We ran DFT-r2SCAN on wurtzite gallium phosphide and found that its theoretical band gap is 1.7 eV. Experiment gives GaP (P63mc) a band gap of 2.19 eV (nanostructure, film, 10 K, photoluminescence excitation).
We ran WC on magnesium oxide in Fm3̄m and found that its volume is 10 Å³/atom. Experimentally, it has a volume of 9.33 Å³/atom (298 K, diffraction).
We ran DFT-PBEsol on Ir₄SiGe₃ in R3 and found that its volume is 14 Å³/atom.
When a sheet of AgInI2 (-1.6% uniaxial strain along a shortest lattice vector) is calculated with LAK (remark: doubtful: the k-points may have missed a band edge, or a crossing of bands), the mean electron mass is 0.57 m_e.